Simulation summary

Calculations on AuPtNi$_{14}$ [Amm2] with DFT (r2SCAN) yield a μ$_{0M}$ of 0.68 T and a spin polarisation at the Fermi level of -65 %.

Calculations on Mn$_{2}$CuO$_{6}$ [P-31m] with r2SCAN+U+rVV10 yield a μ$_{0M}$ of 0.39 T and a spin polarisation at the Fermi level of 84 %.

With DFT (r2SCAN), we obtain for L10 PtNi a μ$_{0M}$ of 0.57 T and a spin polarisation at the Fermi level of -61 %. In the lab, Ni0.5Pt0.5 (alloy, Fm-3m) shows a saturation moment per atom of 0.22 μB (average moment per atom).

With DFT (r2SCAN), we obtain for CsCl-type RhGd a μ$_{0M}$ of 1.98 T and a spin polarisation at the Fermi level of 1 %. In the lab, RhGd (phase not stated) shows a saturation moment per atom of 3.3 μB (4.2 K).